Computed values

Within GGA-PBEsol, a sheet of Hf3SnSe2S6 is found to have an ionization potential of 6.21 eV.
Cs5Sr2BiSb2 (No. 107) was studied in GGA-PBE, where its theoretical bandgap energy equals 0.17 eV.
The (111) surface of C (Fd-3m) (16.5 Å film, hydrogen-capped) was studied in PBE+D3(BJ), where its CBM depth below vacuum equals 0.82 eV.
Experiment gives Ge2N2O (Cmc21) a volume of 13.68 Å³/atom (diffraction). Within r²SCAN, Ge2N2O (No. 36) is found to have a cell volume per atom of 13.8 Å^3/atom.
ordered V2CoNiSi1.5Ge0.5 (No. 42) was studied in GGA-PBE, where its cell volume per atom equals 13.7 Å^3/atom.
HfNbCN (No. 123) was studied in GGA-PBE, where its unit-cell parameter a equals 3.184 Å, its c-axis lattice parameter equals 4.552 Å, its calculated density equals 10.70 g cm⁻³, its mean distance to the closest neighbouring atom equals 2.251 Å and its minimum interatomic distance equals 2.251 Å.
Neutral H in an interstitial position (H_i) in TiVO4 (No. 65) (24-atom supercell) was studied in GGA-PBEsol, where its largest displacement magnitude among host-lattice atoms equals 0.394 Å.
Within PBE+D3, neutral antisite Se on the Bi sublattice (SeBi) (next to 3 Bi and 3 Se) in laitakarite (Bi4Se3) (28-atom host supercell, Se-rich regime) is found to have a ΔEf of -0.97 eV.
A neutral Ni monovacancy (VNi) in Y2Ru3Ni (No. 166) (24-atom simulation cell, with respect to the elemental phases) was studied in GGA-PBEsol, where its ΔEf equals 2.27 eV.
Bi at the Ta position (BiTa) in a sheet of TaMoSe4 (16.7% Bi substitution) was studied in GGA-PBE, where its vertical distance between the top and bottom atoms equals 3.421 Å, its mean distance between the dopant and its 6 nearest neighbours equals 2.840 Å and its per-atom area change ΔA/A0 equals 2.079 %.
Experimentally, bulk AlP (F-43m) has a band gap of 2.45 eV (300 K, indirect absorption edge). The (110) surface of zinc-blende AlP (F-43m) (7.7 Å film) was studied in HSE06@PBE, where its theoretical bandgap energy equals 2.10 eV.
Within PET-OMat-S+D3(BJ) (machine-learned potential), Ag at the Mg position (AgMg) in ordered Mg0.5Zn0.5Sn0.5Ge0.5O3 (No. 146) (1 in every 4 substituted) is found to have a substitution energy E_sub of 6.77 eV.
ordered Al0.75In0.25N (No. 47) was studied in WC, where its cell volume per atom equals 9.5 Å^3/atom.
MoReS4 (No. 59) was studied in rev-vdW-DF2, where its enthalpy of formation equals -0.80 eV per atom.
Within GGA-PBEsol, Zn2CdF2Br4 (No. 139) is found to have an average electronic part of the relative permittivity of 3.756 and a directionally averaged long-wavelength refractive index of 1.938.
The (11-20) surface of Ni3N (P6322) (11.5 Å film) was studied in GGA-PBE, where its mean distance to the closest neighbouring atom equals 1.859 Å, its vertical distance between the film's topmost and bottommost nuclei equals 10.43 Å and its minimum interatomic distance equals 1.793 Å.